{"compound": "Ni3Co3N2", "space_group": "P321", "system": "SL with (m, n) = (1, 1)", "method": "PBE", "remark": "doubtful: it includes the strain energy of another functional's geometry", "formation energy [eV per atom]": 0.09}
{"compound": "ordered InP0.5As0.5", "space_group": "P-4m2", "method": "PBEsol", "remark": "doubtful: it includes the strain energy of another functional's geometry", "formation energy [eV per atom]": -0.19}
{"compound": "CdCl2", "system": "sheet", "method": "PET-MAD-S 1.6 (machine-learned potential)", "remark": "doubtful: it includes the strain energy of another functional's geometry", "formation energy [eV per atom]": -1.37}
{"compound": "Zr2CSe MAX phase", "space_group": "P63/mmc", "method": "MACE-MPA-0 (machine-learned potential)", "formation energy [eV per atom]": -1.20}
{"compound": "ordered In0.5Ga0.5Te", "system": "2D slab", "method": "LDA", "formation energy [eV per atom]": -0.24}
{"compound": "ZrTiCr2N4", "space_group": "P4/mmm", "system": "1 + 1 superlattice", "method": "PET-OMat-S (machine-learned potential)", "formation energy [eV per atom]": -1.06}
{"compound": "RbAu3PI", "space_group": "P3m1", "method": "AM05", "formation energy [eV per atom]": -0.20}
{"compound": "W2Ta", "space_group": "Fmmm", "method": "PBEsol", "formation energy [eV per atom]": -0.07}
{"compound": "FeMnPdNi", "space_group": "Pmmm", "method": "PBEsol", "formation energy [eV per atom]": 0.04}
{"compound": "Li2VSe2", "space_group": "Fmm2", "method": "PBE", "remark": "doubtful: it includes the strain energy of another functional's geometry", "formation energy [eV per atom]": -0.77}
{"compound": "Sn2WZrSe4S4", "space_group": "C2/m", "system": "SL with (m, n) = (1, 1)", "method": "PBEsol", "remark": "doubtful: it includes the strain energy of another functional's geometry", "formation energy [eV per atom]": -0.61}
{"compound": "TiWV2O8", "space_group": "P2", "system": "1 + 1 superlattice", "method": "SCAN", "remark": "doubtful: it includes the strain energy of another functional's geometry", "formation energy [eV per atom]": -2.76}
{"compound": "PtCo", "space_group": "P4/nmm", "system": "SL with (m, n) = (2, 2)", "method": "PET-OMat-S (machine-learned potential)", "formation energy [eV per atom]": -0.06, "experiment": "PtCo (P4/mmm): formation enthalpy = -25 kJ/mol (thermochemical compilation)"}
{"compound": "ordered Ga0.75Al0.25Sb", "space_group": "Amm2", "method": "PBEsol", "formation energy [eV per atom]": -0.11}
{"compound": "ordered Al0.5Ga0.5P0.75As0.25", "space_group": "Pm", "system": "SL with (m, n) = (2, 2)", "method": "AM05", "remark": "doubtful: it includes the strain energy of another functional's geometry", "formation energy [eV per atom]": -0.44}
{"compound": "Ag4ThLa", "space_group": "P6/mmm", "system": "SL with (m, n) = (2, 2)", "method": "PET-OMat-S (machine-learned potential)", "formation energy [eV per atom]": -0.24}
{"compound": "NiCoIr2Ru4", "space_group": "P4/mmm", "system": "SL with (m, n) = (1, 1)", "method": "LDA", "remark": "doubtful: it includes the strain energy of another functional's geometry", "formation energy [eV per atom]": 0.12}
{"compound": "NbYBe2SiGe", "space_group": "P3m1", "system": "SL with (m, n) = (1, 1)", "method": "PET-OMAD-S (machine-learned potential)", "formation energy [eV per atom]": -0.58}
{"compound": "NbTaCN", "space_group": "P321", "system": "SL with (m, n) = (1, 1)", "method": "PBEsol", "formation energy [eV per atom]": -0.78}
{"compound": "ordered Mn3In0.5Ga0.5C", "space_group": "R-3m", "system": "SL with (m, n) = (2, 2)", "method": "PBEsol", "formation energy [eV per atom]": -0.11}
{"compound": "GdScO3 (gadolinium scandate)", "space_group": "P3m1", "system": "SL with (m, n) = (1, 1)", "method": "PBE", "formation energy [eV per atom]": -3.37}
{"compound": "MoTaN2", "space_group": "P-6m2", "method": "PBEsol", "formation energy [eV per atom]": -0.90}
{"compound": "ordered GaSb0.75As0.25", "space_group": "Cm", "method": "LDA", "formation energy [eV per atom]": -0.16}
{"compound": "Pb2CGe", "space_group": "R3m", "method": "PET-MAD-S 1.6 (machine-learned potential)", "formation energy [eV per atom]": 0.97}
{"compound": "PdPtGe2", "space_group": "Pmc21", "method": "PBE", "remark": "doubtful: it includes the strain energy of another functional's geometry", "formation energy [eV per atom]": -0.44}
{"compound": "InGaAl2AsP2Sb", "space_group": "Pm", "system": "2 + 2 superlattice", "method": "PET-MAD-S 1.6 (machine-learned potential)", "formation energy [eV per atom]": -0.41}
{"compound": "Ni2SeS", "space_group": "P-6m2", "system": "3 + 3 superlattice", "method": "PBE", "formation energy [eV per atom]": -0.24}
{"compound": "TaSbNb2C2S2", "space_group": "Pmn21", "system": "SL with (m, n) = (2, 2)", "method": "AM05", "formation energy [eV per atom]": -0.15}
{"compound": "CdZnSSe", "space_group": "R3m", "method": "r2SCAN+D4", "formation energy [eV per atom]": -0.84}
{"compound": "SrPdPt", "space_group": "P-4m2", "system": "2 + 2 superlattice", "method": "r²SCAN", "formation energy [eV per atom]": -0.81}
{"compound": "NaCsTe", "space_group": "P4/nmm", "method": "rSCAN", "formation energy [eV per atom]": -1.20}
{"compound": "ordered Hg0.5Zn0.5Se0.5S0.5", "space_group": "R3m", "system": "SL with (m, n) = (1, 1)", "method": "MACE-MPA-0 (machine-learned potential)", "formation energy [eV per atom]": -0.41}